Experimentally, FePt (P4/mmm) has an ordered moment of 2.8 μB (for Fe, by neutron diffraction, on a bulk sample). With LDA+SOC, we obtain for L10 FePt in P4/mmm (remark: not the ground state) a N(E) within ~0.4 eV of E_F of 1.312 states/eV per atom, a maximum site-projected spin moment of 2.594 μB and a largest absolute orbital contribution to an atom's magnetic moment of 0.066 μB.
With HSE06, we obtain for intermetallic La₄In₃ in R3̄ a N(E) within ~0.4 eV of E_F of 0.794 states/eV per atom.
Calculations on Ti₃Pd₂Ni₂P₄ (titanium palladium nickel phosphide) in Pm (at the lattice parameters of Zr₃Pd₂Ni₂P₄) with PBEsol yield a N(E) within ~0.4 eV of E_F of 0.515 states/eV per atom.
Calculations on B₁₃P₂ in R3̄m with AM05 yield a N(E) within ~0.4 eV of E_F of 0.204 states/eV per atom.
Calculations on Ga6AlN6As in R3m (at 2 GPa) with optB88-vdW yield a N(E) within ~0.4 eV of E_F of 0.132 states/eV per atom.
Calculations on intermetallic V₁₀NbW in C2/m (Immm ordering) with PBEsol yield a N(E) within ~0.4 eV of E_F of 1.480 states/eV per atom and an E − E(C2/m ordering) of -0.964 meV per atom.
Calculations on Mn₅Co₆Si (manganese cobalt silicide) in Immm (+3% (001) biaxial strain) with r2SCAN yield a N(E) within ~0.4 eV of E_F of 0.627 states/eV per atom, a spin polarization near the Fermi level of 60.30 % and a maximum site-projected spin moment of 3.161 μB.
With PBEsol, we obtain for intermetallic Ti₅TaRu₆ in Cmmm (-3% (100) biaxial strain) a N(E) within ~0.4 eV of E_F of 0.479 states/eV per atom, a strain energy E_s of 38.76 meV per atom and an average of the two in-plane principal stresses (tension taken as positive) of -14.70 GPa.
With r2SCAN, we obtain for InGeTe₂ in R3̄m a N(E) within ~0.4 eV of E_F of 0.369 states/eV per atom.
With optB88-vdW, we obtain for ordered TiS₀.₂Se₁.₈ in P3m1 a N(E) within ~0.4 eV of E_F of 0.371 states/eV per atom.
Calculations on Pt3AgAu in Cm (Cm order) with LDA yield a N(E) within ~0.4 eV of E_F of 0.908 states/eV per atom.
With vdW-DF2, we obtain for Ir2RhSe8 in P-1 a N(E) within ~0.4 eV of E_F of 0.396 states/eV per atom.
Calculations on TiRuSi (titanium ruthenium silicide) in Pnma (-3% (001) biaxial strain) with mBEEF yield a N(E) within ~0.4 eV of E_F of 0.440 states/eV per atom.
With OFR2, we obtain for Mg₂Mo₃O₈ (magnesium molybdenum oxide) in C2/m a N(E) within ~0.4 eV of E_F of 0.299 states/eV per atom.
Calculations on VSn2PtS8 in P2/m (-2.4% uniaxial strain along [100]) with r2SCAN+rVV10 yield a N(E) within ~0.4 eV of E_F of 0.274 states/eV per atom, a spin polarization near the Fermi level of 55.25 %, a maximum site-projected spin moment of 1.262 μB, a strain energy E_s of 4.634 meV per atom and a uniaxial stress (tension positive) of -2.950 GPa.
With BEEF-vdW, we obtain for RuTiTaO₆ (ruthenium titanium tantalum oxide) in P4₂nm (-1% (001) biaxial strain) a N(E) within ~0.4 eV of E_F of 0.329 states/eV per atom, a spin polarization near the Fermi level of -71.05 % and a maximum site-projected spin moment of 0.779 μB.